Calculated properties

crystal; symmetry; case; method; remark; heat of formation [eV per atom]; measured
thallium selenate (Tl2SeO4); #62; -; r2SCAN+D4; -; -0.97; formation enthalpy = -151 kcal/mol (298 K)
Tl2CdSnSe4; #121; -; r2SCAN+rVV10; -; -0.56; -
6H-B phase of Ba3NiSb2O9; -; -; HSE06+D3; -; -2.27; -
MgCu2-type ZrZn2; -; -; r2SCANh; -; -0.38; formation enthalpy = -148 kJ/mol (298 K)
Pb7Bi4Se13; #12; -; r2SCAN, corrected for spin-orbit coupling; -; -0.46; -
rhombohedral chromium tribromide; -; -; HSE06+D3; D3 may have made this false; -1.12; formation enthalpy = -432.6 kJ/mol (298.15 K)
MnSn2; I4/mcm; -; revPBE; -; 0.03; formation enthalpy = -27.4 kJ/mol (tetragonal, 298 K)
monoclinic copper germanium sulfide; #9; -; r2SCAN+D4; -; -0.41; formation enthalpy = -214 kJ/mol, or -0.369 eV per atom (by electromotive force measurements)
zircon-type terbium vanadate; -; -; r2SCAN0; -; -3.35; -
δ-hafnium nitride; -; -; BEEF-vdW; -; -1.60; formation enthalpy = -88.2 kcal/mol (B1, 298 K)
YCd4O(BO3)3; #8; -; rev-vdW-DF2; -; -2.15; -
type-I clathrate Ba4Au3Ge20; -; -; rVV10; -; -0.33; -
lithium borohydride (LiBH4); #62; -; AM05; -; -0.29; formation enthalpy = -190.8 kJ/mol (298 K)
CsGeB3O7; Pna21; -; r2SCAN0; -; -2.45; -
cobalt niobate (CoNb2O6); #60; -; PBE0; -; -2.53; -
potassium magnesium carbonate (K2Mg(CO3)2); #166; -; vdW-DF-cx; -; -2.00; -
Re2C; P63/mmc; -; r2SCAN, corrected for spin-orbit coupling; -; -0.05; -
zirconium triiodide (ZrI3); #59; -; PBEsol; -; -0.96; ZrI3 (phase not stated): formation enthalpy = -397.48 kJ/mol (298 K)
Be2C; Fm-3m; -; HSEsol; -; -0.31; formation enthalpy = -117.2 kJ/mol (298 K)
Pd3Si; #62; single point on the r2SCAN geometry; RPA; -; -0.58; formation enthalpy = -253 kJ/mol (298 K)
CsCl-type thallium iodide; #221; -; OFR2; -; -0.66; TlI (Cmcm): formation enthalpy = -31.1 kcal/mol, or -0.674 eV/atom (298 K)
C40 NbSi2; P6222; -; HSEsol; -; -0.68; formation enthalpy = -32.1 kcal/mol (298 K)
chalcopyrite lithium indium telluride; #122; -; MS2; -; -0.64; -
BaMn2As2; I4/mmm; -; LDA; -; -0.55; -
vacancy-ordered double perovskite Rb2SnBr6; Fm-3m; -; HSEsol; -; -1.33; -
double perovskite Cs2TlAgBr6; -; -; PBEsol; -; -1.04; -
cubic Laves phase ZrCo2; -; -; LDA; -; -0.41; formation enthalpy = -107 kJ/mol (298 K, direct synthesis calorimetry)
cubic perovskite strontium germanate; -; -; PBEsol; -; -2.32; -
chromium tetraphosphide (CrP4); #15; -; B3LYP; -; -0.22; -
Pb5S2I6; #12; -; SCAN; -; -0.62; -
D024 ZrPd3; -; -; RPBE; -; -0.81; formation enthalpy = -337.6 kJ/mol (powder, direct synthesis calorimetry)
orthorhombic samarium chromite; -; -; BEEF-vdW; -; -2.81; -